compound & symmetry & system & experiment & method & remark & result \\
\hline
PrGeSi & Imma & - & - & r2SCAN, for the best-conducting or the mean polarisation & - & lowest plasmon energy for the most conductive or the average polarisation 14.56 eV \\
Pd5Ag2Sn & I4/mmm & - & - & r²SCAN & - & modulus of rigidity (G) 49 GPa; Young's modulus 132 GPa \\
Ti3InN & No. 221 & gap: HSE06, wavelength: 365, period: 100, width: 30, height: 150 & - & Meep, on PBEsol & - & wire-grid polarizer extinction ratio at 365 nm 25.4 dB; wire grid polarizer transmission (365 nm) 65 % \\
V3O5 & P2/c & - & - & r2SCAN+U with independent particles and r2SCAN+U's gap, where absorption reaches 1 per μm & by direct transitions alone, 0.17 eV above the indirect gap & photon energy at α = 1 × 10⁴ cm⁻¹ 0.73 eV \\
RbGdZnO3 & No. 63 & - & - & HSE & - & calculated band gap 4.25 eV \\
ZrTiC & No. 74 & - & - & anisotropic Eliashberg theory in r2SCAN & - & anisotropic Migdal–Eliashberg critical temperature Tc calculated with r²SCAN 0.0 K \\
BaSrCu2O4 & No. 123 & - & - & Boltzmann equation in r2SCAN+U & without scattering by spins & ratio of maximum to minimum directional lattice thermal conductivity at 300 K from the Boltzmann transport equation with r2SCAN+U 2.30; κ_lat along the lowest-conductivity axis (T = 300 K, BTE, r²SCAN+U) 3.66 W m-1 K-1; r2SCAN+U BTE lattice thermal conductivity κ_lat at 300 K, averaged over x, y and z 6.83 W m-1 K-1; r2SCAN+U direction-averaged lattice thermal conductivity κL for 50 nm grains at 300 K 4.2 W m-1 K-1 \\
BaMg2Si2O7 & C2/c & - & volume = 13.19 Å³/atom (diffraction) & r²SCAN & - & V/N 13.2 Å³/atom \\
Rh2TiGe & No. 139 & - & - & r²SCAN & - & total magnetic moment per atom 0.00 μB/atom \\
KOsSi & No. 129 & - & - & optB86b-vdW & - & formation energy from the elements 0.01 eV per atom \\
BiSb3Se6 & No. 11 & - & - & r2SCAN+rVV10 & - & formation energy from the elements -0.32 eV per atom \\
W2OsB2 & No. 58 & compare: mixture & - & RPBE & - & RPBE equilibrium volume 11.47 Å³/atom; RPBE formation energy -0.259 eV per atom \\
BaCu2O3 & No. 65 & temperature: 300, mass of: Ba, mass: 87.6 & - & Boltzmann equation in r2SCAN+U, with Ba's mass set to 87.6 & - & average phonon linewidth-to-frequency ratio at 300 K from the r2SCAN+U Boltzmann transport equation with the mass of one element modified 2.33 %; off-diagonal fraction of the phonon thermal conductivity at 300 K in an r2SCAN+U BTE calculation with the mass of one atomic species changed 3.55 %; relative contribution of four-phonon processes to the scattering of heat-carrying modes at 300 K, from the r²SCAN+U Boltzmann transport equation with the atomic mass of one element modified 7.0 %; phonon mean free path at 50% cumulative lattice thermal conductivity at 300 K (BTE, r2SCAN+U, one element's mass changed) 19.0 nm \\
Ce3Sn5 & Cmcm & (111) surface & - & r²SCAN & - & work function 3.91 eV \\
CaPtIn2(170) & No. 63 & - & - & r2SCAN+rVV10 & - & work function 3.47 eV \\
Th2Au3Al4Si2 & No. 65 & - & - & r²SCAN & - & total magnetic moment per atom 0.00 μB/atom \\
pilsenite (Bi4Te3) & No. 166 & - & - & r2SCAN+D4 & - & bulk modulus K 34 GPa \\
HfO2 & No. 29 & - & HfO2 (monoclinic, P21/c): band gap = 5.7 eV & G0W0 with spin-orbit coupling & - & calculated band gap 6.48 eV \\
TlWSbO6 & No. 46 & - & - & G0W0 with spin-orbit coupling & - & calculated band gap 4.80 eV \\
Ga4Sb3As & No. 215 & - & GaAs0.25Sb0.75 (alloy, F-43m): band gap = 0.68 eV (polycrystal, 300 K, optical) & HSE & - & calculated lowest direct bandgap 0.71 eV \\
A15 Mo3Os & Pm-3n & - & - & r²SCAN & - & formation energy from the elements 0.00 eV per atom \\
Rb2Zn2O3 & No. 12 & - & - & the Bethe-Salpeter equation for an X-ray absorption spectrum (on r2SCAN's bands) & at one of O's 2 sites & Bethe–Salpeter O 1s photoabsorption cross section at the lowest-energy peak 1.64 Mb \\
Nb2Se & No. 12 & - & - & r2SCAN, from the optical spectrum & - & intraband plasma energy ħω_p 2.45 eV \\
Ag2PbSeS2 & No. 36 & - & - & HSE06+D3 & - & formation energy from the elements -0.09 eV per atom \\